Calculated properties

compound	space group	system	functional	result	experiment
fcc Co	-	-	GGA-PBE	mean atomic volume 11.0 Å³/atom	volume 11.17 Å³/atom (diffraction)
MoCdLa2O6	R-3	(0001)-plane biaxial strain: -3%	GGA-PBEsol	total magnetic moment per atom 0.20 Bohr magnetons per atom	-
In3Al3PSb5	P3m1	-	rev-vdW-DF2	mean atomic volume 31.6 Å³/atom	-
NaSbO3	Cmcm	-	r²SCAN	mass density 5.614 g/cm³; mean nearest-neighbour distance 2.053 Å; lattice parameter a 7.632 Å; unit-cell parameter b 7.718 Å; lattice constant c 7.744 Å; minimum distance from Na to any other atom 2.281 Å	NaSbO3 (R-3): density 4.8 g/cm³ (powder, commercial grade, about 95% pure)